{"formula": "Ga2In2N3As", "sg": "Cm", "xc": "AM05", "theoretical band gap [eV]": 0.00}
{"formula": "Y5AlSb6", "sg": "R3", "xc": "hybrid DFT (HSE06)", "theoretical band gap [eV]": 0.00}
{"formula": "ordered In0.25Al0.75N", "sg": "P3m1", "xc": "r2SCANh", "theoretical band gap [eV]": 2.51}
{"formula": "PbSnO3", "sg": "R-3", "xc": "DFT (LDA)", "theoretical band gap [eV]": 3.07, "measured": "PbSnO3 (Fd-3m): band gap = 2.8 eV (powder, UV-vis diffuse reflectance)"}
{"formula": "ordered Hf0.5Ti0.5O2", "sg": "P2/c", "xc": "hybrid DFT (HSE06)", "theoretical band gap [eV]": 4.47, "measured": "Hf0.5Ti0.5O2 (orthorhombic, Pbcn): optical gap = 3.42 eV (film, annealed, indirect allowed transition, XPS Hf:Ti 0.38:0.62, optical absorption)"}
{"formula": "ordered Hf0.75Zr0.25Se2", "sg": "P2/m", "xc": "hybrid DFT (HSE06)", "theoretical band gap [eV]": 0.64}
{"formula": "Be8Se7O", "sg": "P3m1", "xc": "vdW-DF3-opt2", "theoretical band gap [eV]": 2.03}
{"formula": "Ba3Hf3Sb2P4", "sg": "P-1", "xc": "DFT (LDA)", "theoretical band gap [eV]": 0.00}
{"formula": "Hf2PdAl3", "sg": "R-3m", "xc": "M06-SX", "theoretical band gap [eV]": 0.00}
{"formula": "Lu3Cu2AgO6", "sg": "C2/m", "xc": "hybrid DFT (HSE06)", "theoretical band gap [eV]": 3.57}
{"formula": "FrPdSe2", "sg": "Cmcm", "xc": "hybrid DFT (HSE06)", "theoretical band gap [eV]": 0.00}
{"formula": "Nb4PdAg", "sg": "Cmmm", "xc": "DFT-PBEsol", "theoretical band gap [eV]": 0.00}
{"formula": "Al4GeO8", "sg": "C2/m", "xc": "hybrid DFT (HSE06)", "theoretical band gap [eV]": 5.95}
{"formula": "CoPtF6", "sg": "R-3", "case": "at 3 GPa", "xc": "HISS", "theoretical band gap [eV]": 5.08}
{"formula": "PtS2Cl2", "sg": "C2/m", "case": "+2.4% [010] uniaxial strain, lateral dimensions fixed", "xc": "rVV10", "theoretical band gap [eV]": 0.53}
{"formula": "ordered BaSn0.5Ge0.5", "sg": "Amm2", "case": "biaxially strained by +0.75% in the (001) plane", "xc": "DFT-PBEsol", "theoretical band gap [eV]": 0.00}